DFT results

At the r2SCAN level, Mg4Cs2GeSb2 (I4/mmm, no. 139) shows a bulk modulus of 24 GPa.

According to rev-vdW-DF2, Ta3Cs2I9 (C2/m, no. 12) has a formation energy of -0.77 eV/atom.

According to r2SCAN+rVV10, PbZnO4H4 (C2, no. 5) has a density of 5.57 g/cm³, an energy above competing phases of 23 meV/atom and a cohesive energy of 3.76 eV/atom.

At the r2SCAN+U level, Ac2NiTcO6 (P21/c) shows a net magnetic moment of 0.00 μB/atom.

According to r2SCAN, ordered MoMn2Ga0.5Al0.5 (R-3m, no. 166) has a formation energy of -0.10 eV/atom.

According to r2SCAN+rVV10, NiPbCs2Cl6 (Fm-3m, no. 225) has a theoretical band gap of 2.03 eV.

At the r2SCAN+rVV10 level, Mo4K2O13 (P-1, no. 2) shows a theoretical band gap of 3.46 eV.

According to r2SCAN, rock-salt zirconium monocarbide (Fm-3m, no. 225) has a net magnetic moment of 0.00 μB/atom.

Experiment gives Mn2P (P-62m) a volume of 12.26 Å³/atom (diffraction). According to r2SCAN+rVV10, dimanganese phosphide (P4/nmm, no. 129) has a volume of 12.6 Å³/atom.

At the PBE+U level, Mn7O8 (I4/mmm, no. 139) shows a volume of 11.7 Å³/atom.

In experiments on CoS (P63/mmc), the formation enthalpy is -80.8 kJ/mol (298 K). At the r2SCAN level, cobalt monosulfide (F-43m, no. 216) shows a formation energy of -0.51 eV/atom.

According to r2SCANh, chalcopyrite BeSiAs2 has a net magnetic moment of 0.00 μB/atom.

At the PBE level, Np2SbO2 (I4/mmm) shows a largest atomic moment of 3.00 μB, a magnetisation of 0.87 T, a size of the spin polarisation at Fermi level of 99 % and a lead of parallel spins over the best other order of 17 meV per magnetic atom.

At the r2SCAN level, LuMnGa (P4/nmm) shows a formation energy of -0.48 eV/atom.

Experimentally, WNiYNaO6 (P21) has a volume of 11.32 Å³/atom (300 K, diffraction). At the r2SCAN+U level, WNiYNaO6 (P21, no. 4) shows a volume of 11.3 Å³/atom.

According to PBEsol, Ta2Hf2Mg3S8 (P2/m, no. 10) has a volume of 17.3 Å³/atom.

According to r2SCAN+U, Cr7O12 (P1, no. 1) (remark: the magnetic order is undecided) has a net magnetic moment of 0.95 μB/atom.

According to r2SCAN, V2O5C (C2/c, no. 15) has a density of 4.13 g/cm³, a cohesive energy of 6.09 eV/atom and a states at Fermi level of 0.17 per eV per atom.

According to r2SCAN, Bi3AuPt2Gd3 (P3m1, no. 156) has a density of 11.83 g/cm³, an energy above competing phases of 55 meV/atom, a cohesive energy of 4.71 eV/atom and a states at Fermi level of 0.45 per eV per atom.

According to r2SCAN, Eu5Nb4O20As (C2/c, no. 15) (remark: the magnetic order is undecided) has a largest atomic moment of 5.96 μB and a magnetisation of 0.92 T.

At the r2SCAN level, Ga5Ti4Li (P4/m, no. 83) shows a formation energy of -0.48 eV/atom.

According to r2SCAN, PtScGe (P-6m2, no. 187) has a volume of 17.3 Å³/atom.

According to r2SCAN+rVV10, Zr2OCl (P-3m1, no. 164) has a theoretical band gap of 0.00 eV.

As measured, CaSO4 (P6222) has a density of 2.5 g/cm³ (α-anhydrite III). As measured, CaSO4 (Cmcm) has a cohesive energy of 2887.8 kJ/mol (298 K, standard enthalpy of atomisation). According to PBE, gamma-calcium sulphate (P6222, no. 180) has a density of 2.47 g/cm³, an energy above competing phases of 3 meV/atom and a cohesive energy of 5.09 eV/atom.